{"formula": "GaAl3As4", "sg": "Amm2", "case": "+2.4% biaxial strain in the (100) plane", "xc": "HSE06@PBE", "calculated VBM–CBM gap [eV]": 1.54, "experimental value": "unstrained Ga0.25Al0.75As (alloy, F-43m): band gap = 2.0 eV (300 K, indirect, Schottky barrier photoresponse)"}
{"formula": "Ba2TiSnO6", "sg": "P4/mmm", "case": "(001) in-plane biaxial strain of +1.5%", "xc": "PBEsol+U", "calculated VBM–CBM gap [eV]": 1.26}
{"formula": "rhombohedral perovskite lanthanum gallium oxide", "case": "(0001) in-plane biaxial strain of +0.75%", "xc": "PBEsol", "calculated VBM–CBM gap [eV]": 3.55, "experimental value": "unstrained LaGaO3 (Pnma): band gap = 4.4 eV"}
{"formula": "Na6ZnGe2", "sg": "C2/m", "case": "keeping the Na6ZnSn2 lattice", "xc": "r2SCAN+rVV10", "calculated VBM–CBM gap [eV]": 0.00}